h-ScN (P63/mmc) by HSEsol => computed direct gap E_g,dir 2.232 eV; vs lab value: ScN (rock-salt, Fm-3m): smallest direct gap = 2.1 eV
wurtzite SiGe, ε_[112̄0] = +1.2%, uniaxial by GFN1-xTB (tight binding) (remark: without LO-TO splitting) => ω_max(Γ) 331 cm⁻¹; vs lab value: Si0.5Ge0.5 (diamond-type random alloy, Fd-3m): highest zone-centre phonon = 490 cm⁻¹ (film, 300 K, Raman scattering)
β-Lu₂Si₂O₇ by PBEsol => compression modulus 154 GPa
KLaTi₂O₆ (No. 123) by PBEsol (remark: doubtful: it includes the strain energy of another functional's geometry) => energy relative to the ordered Amm2 structure 17.96 meV/atom
Ni₆GeSi₂ (No. 189) by PBEsol => density 8.071 g/cc, mean nearest-neighbour (NN) spacing 2.331 angstrom, cell parameter a 6.434 angstrom, c lattice constant 2.760 angstrom, average first-shell bond length around the Ni site 2.517 angstrom
Hf₄S₇Se (No. 156) by PBE+D3(BJ) => E_f -1.65 eV per atom
Nb₂Ge (No. 164) by LDA => E_f -0.02 eV per atom
wurtzite CdS by LDA => average volume per atom 23.8 A^3/atom; vs lab value: volume = 25.12 Å³/atom (diffraction)
Sc2GaAl3N6 (P-1) by PBE => effective mass of electrons 0.32 m₀
ScInN2 (R-3m) by WC => effective mass of electrons 0.66 m₀
chalcopyrite-type ZnGeP₂ by PET-MAD-S 1.6 (machine-learned potential) => average volume per atom 20.0 A^3/atom; vs lab value: volume = 20.05 Å³/atom (diffraction)
RuCoAl₂ (No. 139) by PBE => average volume per atom 12.7 A^3/atom
BaPbZrHfO₆ (No. 82) by MACE-MPA-0+D3(BJ) (machine-learned potential) => lowest zone-centre optic mode frequency (negative when imaginary) -59.92 cm⁻¹
GeSSe, sheet, +2.4% uniaxial strain in its plane, at right angles to a shortest lattice vector by HSE06 (remark: doubtful: the result may owe much to the strain of another method's geometry) => computed bandgap energy 0.45 eV
HfMoSi₂C₄ (No. 156), under biaxial strain of -1% in the (0001) plane by r²SCAN => cell parameter a 3.192 angstrom, c lattice constant 11.02 angstrom, density 6.465 g/cc, mean nearest-neighbour (NN) spacing 1.939 angstrom, d_min(Hf–first shell) 2.072 angstrom, maximum first-shell bond length around hafnium 2.233 angstrom
Cd₄CI₄ (No. 139) by r²SCAN => average volume per atom 26.4 A^3/atom
HfGe (P-3m1) by PBE => density 10.18 g/cc, mean nearest-neighbour (NN) spacing 2.634 angstrom, cell parameter a 3.522 angstrom, c lattice constant 7.624 angstrom, average distance from the Hf site to its 4 nearest neighbors 2.884 angstrom
Sc₅Al₂N₇ (No. 166), ε = +4.5% along [112̄0], all other strain components zero by PBE => mean nearest-neighbour (NN) spacing 2.179 angstrom, d_min(Al–first shell) 2.100 angstrom, maximum first-shell bond length around aluminum 2.198 angstrom
Ba₃ZrTi₂O₉ (No. 38), ε_biax = +2% in the (001) plane, all other strains zero by HSE06+D3(BJ)-ATM => computed direct gap E_g,dir 3.925 eV
Zr₃Sc₅Si₈ (No. 5) by SevenNet-0 (machine-learned potential) => E_f -0.87 eV per atom
In₂SeS, sheet by PBE0@PBE => computed bandgap energy 2.88 eV
In2Ga2P3As (Pm) by PBE => effective mass of electrons 0.05 m₀
PbCuTiO4 (I4mm) by rev-vdW-DF2 => E_f -1.69 eV per atom
NbW₂SnSi₅ (No. 8) by r²SCAN => average DOS within approximately ±0.2 eV of the Fermi level 0.277 states/eV per atom